Relaxed structures from a DFT study of Ge on La's site in La2O3 (P-3m1)

They can include metastable forms and reference structures, such as a clean host or a free molecule. Learned potentials proposed many of the starting structures, and made any amorphous part.

A periodic cell (GeLa23O36, charge -1), relaxed in r2SCAN with forces of up to 0.27 eV/Å left:
60
Lattice="7.8705 0 -6.1266 -3.9353 6.8161 -6.1266 3.9353 6.8161 6.1266" pbc="T T T"
O 3.937 9.088 -8.457
O 1.936 5.716 -8.301
O 5.919 5.697 -8.316
La 3.933 4.537 -7.626
La 5.894 7.944 -7.637
La 1.967 7.965 -7.637
O 5.636 3.605 -6.209
O 3.921 6.903 -6.178
O 2.049 10.19 -6.178
O 5.835 10.17 -6.174
O -0.036 6.843 -6.096
O 7.865 6.77 -6.097
La 3.976 2.296 -4.615
La 5.918 5.634 -4.615
La -2.01 5.702 -4.612
La 1.924 5.687 -4.594
La 7.888 9.046 -4.595
La -0.049 9.099 -4.617
La 3.934 9.088 -4.62
La 5.938 12.531 -4.619
Ge 7.871 2.27 -4.284
O 5.979 1.185 -3.97
O 7.876 4.463 -3.965
O 5.904 7.937 -3.957
O -2.044 7.988 -3.966
O 1.954 7.959 -3.958
O 3.949 11.368 -3.96
O -0.027 4.535 -3.93
O 3.901 4.577 -3.94
O 7.861 11.312 -3.939
O 3.943 2.249 -2.193
O 1.916 5.695 -2.168
O 5.947 5.692 -2.168
O 9.818 5.686 -2.189
O -0.012 9.044 -2.17
O 7.882 9.039 -2.168
O 3.936 9.088 -2.173
O 2.007 12.534 -2.172
O 0 2.271 -2.122
La 7.883 4.539 -1.511
La 3.93 4.55 -1.5
La 1.967 7.954 -1.504
La 5.9 7.951 -1.504
La 0.01 11.363 -1.499
La 3.94 11.361 -1.51
La 1.964 1.17 -1.432
La -0.028 4.523 -1.43
La 9.869 7.942 -1.432
O 2.271 3.541 -0.087
O -0.031 13.304 -0.082
O 3.959 6.836 -0.003
O 7.915 6.835 0.03
O 1.972 10.194 -0.007
O 5.873 10.239 -0.007
La 1.968 5.634 1.515
La 5.934 5.716 1.53
La 3.935 9.088 1.526
O 3.983 4.558 2.185
O 1.987 7.933 2.198
O 5.911 7.981 2.193
